DFT results

Calculations on the vanadium molybdenum nitride VMoN in P4/nmm with PBEsol yield a lowest zone-center optical phonon frequency (negative if imaginary) of 151.9 cm^-1.
With PBEsol, we obtain for the indium gallium aluminum oxide InGa2AlO6 in P1 (remark: doubtful) a directionally averaged hole effective mass (harmonic mean) of 2.406 m_0.
With r2SCAN, we obtain for the magnesium gallium telluride MgGa2Te4 in P-42m a cell parameter a of 5.993 Å, a cell parameter along the c axis of 6.336 Å, a D_calc of 4.920 g/cm^3 and an average distance from each atom to its closest neighbor of 2.674 Å.
With AM05, we obtain for the scandium gold copper germanide Sc2AuCuGe2 in P3m1 an average volume per atom of 17.1 Å³ per atom.
Calculations on ZrTi4HfN6 in P3m1 with HSE06 yield a calculated band gap of 0.00 eV.
With GW (G0W0 from r2SCAN), we obtain for the scandium gallium aluminum nitride Sc2GaAlN4 in P2/m (+2% strain along the [100] axis, no transverse cell relaxation) (remark: doubtful: the step to a band edge, which was taken from another method's bands, may not hold here) a calculated band gap of 2.42 eV.
With WC, we obtain for La4GePTe2 in P2/m an average volume per atom of 30.7 Å³ per atom.
Calculations on KLaCs2I6 in R3 with PBEsol yield a lowest zone-center optical phonon frequency (negative if imaginary) of 20.86 cm^-1, an average ε_∞ of 3.251, a mean long-wavelength refractive index of 1.803 and a birefringence Δn (n_e − n_o) of -0.005.
Calculations on the beryllium zinc selenide BeZn3Se4 in Pm with r2SCAN0 yield a calculated E_g (direct) of 3.950 eV.
With PBEsol, we obtain for Nb2TaMo intermetallic in Fm-3m a resistivity ρ at 300 K of 9.7 μΩ-cm.
With r2SCAN, we obtain for CrPbS2 in R-3m a net magnetic moment μ of 0.72 Bohr magnetons per atom.
Calculations on Ti2WIn intermetallic in P4/mmm with r2SCAN yield an E_form of -0.23 eV/atom.
With MACE-MPA-0 (machine-learned potential), we obtain for Cu2InAlS2Se2 in P1 a bulk modulus B of 62 GPa.
Calculations on the niobium molybdenum silicide NbMo2Si6 in C222 with PET-OMat-S (machine-learned potential) yield an isotropic shear modulus μ (Hill approximation) of 137.5 GPa, an isotropic Young's modulus in the Voigt–Reuss–Hill (VRH) scheme of 333.6 GPa, a Voigt-Reuss-Hill Poisson ratio ν_VRH of 0.213, a v_L (polycrystal) of 7.920 km/s, a transverse wave speed c_T in a polycrystalline solid of 4.784 km/s and a Debye temperature (elastic) of 654.6 K.
With HSE06, we obtain for SnZn4Se4Te in R3m a calculated E_g (direct) of 1.574 eV.
With PBEsol, we obtain for alpha-CdSO4 in Pmn21 a bulk modulus B of 61 GPa.
Calculations on the molybdenum nitride Mo2N in P63/mmc with optB88-vdW yield an average volume per atom of 12.3 Å³ per atom. Experiment gives Mo2N (I41/amd) a volume of 11.76 Å³/atom (diffraction).
Calculations on TaPt in P4/mmm with PBEsol+SOC yield an electronic density of states near the Fermi level (within about 0.2 eV) of 0.565 states/eV per atom and an average Fermi velocity of 6.143 10⁵ m/s.
With AM05, we obtain for Li2CdSiSe2Te2 in C2 an average volume per atom of 26.8 Å³ per atom.
Calculations on CdZn3GeO6 in R3m with PBEsol0+SOC yield a calculated band gap of 2.10 eV.
With r2SCAN, we obtain for K3PSe3S in Cm a D_calc of 2.780 g/cm^3, an average distance from each atom to its closest neighbor of 2.514 Å, a cell parameter a of 8.325 Å, a unit-cell parameter b of 11.22 Å, a cell parameter along the c axis of 6.739 Å and a lattice parameter β (conventional cell) of 127.7 degrees.
With HSE06, we obtain for the rubidium potassium gold arsenide RbK4AuAs2 in R-3m a calculated E_g (direct) of 1.718 eV.
With evGW0@r2SCAN, we obtain for Sc3Al2N5 in R-3m (+3% biaxial strain in the (0001) plane) a calculated E_g (direct) of 3.153 eV.
With rev-vdW-DF2, we obtain for GeH in R-3m an average volume per atom of 17.1 Å³ per atom.